DFT results

LDA predicts that Fe$_{4}$STe$_{3}$ (I4mm, tetragonal) (at 12 GPa) has a density of states N(E) averaged over approximately E$_{F}$ ± 0.2 eV of 0.909 states/eV per atom, a spin polarisation near the Fermi level of -25.48 % and a largest local magnetic moment (spin contribution) of 1.663 μB. RPBE predicts that Ti$_{4}$LiRbO$_{8}$ (F$\bar{4}$3m, cubic) has a density of states N(E) averaged over approximately E$_{F}$ ± 0.4 eV of 0.374 states/eV per atom, a spin polarisation near the Fermi level of 27.79 % and a largest local magnetic moment (spin contribution) of 0.268 μB. LDA gives NbZrHfN$_{3}$ (I4mm, tetragonal) a computed electronic band gap of 0.00 eV. PBEsol predicts that an isolated sheet of Fe$_{2}$AsI (remark: doubtful) has a work function Φ of 5.27 eV. LDA gives B2 YZn (Pm-3m) (+2% biaxial strain in the (111) plane) an atomic volume of 21.6 Å³ per atom. In experiments on unstrained YZn (Pm-3m), the volume is 22.90 Å³/atom (diffraction). PBE gives hexagonal DyMn2CoGe2 (No. 191) a cell length a of 9.159 Å and a c-axis length of 3.910 Å. PBEsol predicts that ScInN2 (C2/m) (+1.5% shear strain between [001] and [010]) has a mean nearest-neighbor separation of 2.247 Å, a shortest center-to-vertex distance in the N coordination polyhedron of 2.218 Å and a maximum distance from N to its first-shell neighbors of 2.345 Å. MACE-MPA-0 (machine-learned potential) gives MoZr$_{3}$N$_{4}$ (Cmmm, orthorhombic) (at 3 GPa) an atomic volume of 11.6 Å³ per atom.